DFT (LDA) run on CrPCl (P3m1), sheet, 1 layer (remark: doubtful) finished: ionization energy = 6.06 eV
DFT-r2SCAN run on Cd₆S₃TeSe₂ (P31m), (101̄0) face, 19.5 Å film finished: ionization energy = 5.87 eV
HSE06@PBE run on anatase-type zirconia (I4₁/amd), (100) face, 10.1 Å film finished: ionization energy = 7.72 eV
DFT-PBE run on wurtzite InSb (P63mc), (10-10) surface, 12.0 Å film finished: ionization energy = 4.38 eV; vs experimental value: InSb (F-43m): ionisation energy 4.77 eV
HSE06@PBE run on silicon nitride (Si₃N₄), (0001)-oriented film, about 7 Å thick, with P for the outermost N finished: ionization energy = 6.71 eV
RPBE+SOC run on α-tin selenide (Pnma), 2D slab, 3 layers finished: ionization energy = 4.24 eV; vs experimental value: SnSe (orthorhombic (GeS-type, Pnma)): ionisation energy 4.92 eV ((100) face, XPS secondary cut-off)
DFT-PBE run on NaBiS2 (R-3m), (11-20) surface, 16.3 Å film finished: ionization energy = 4.90 eV
HSE06@PBE run on SnAsSe₃ (R3̄), 2D slab, 1 layer finished: ionization energy = 5.55 eV
RPBE run on wurtzite cadmium selenide, (101̄0) face, 11.2 Å film finished: ionization energy = 5.56 eV; vs experimental value: CdSe (P63mc): ionisation energy 6.6 eV (photoemission threshold)
HSE06@PBE run on SrCd₂P₂ (P3̄m1), (0001) face, 14.6 Å film finished: ionization energy = 4.62 eV
DFT-PBE run on bismuth antimonide (BiSb) (P2/c), (001) face, 6.4 Å film finished: ionization energy = 3.69 eV
RPBE+D3 run on Au₄N₃F₃ (C2), (100) face, 9.0 Å film finished: ionization energy = 5.39 eV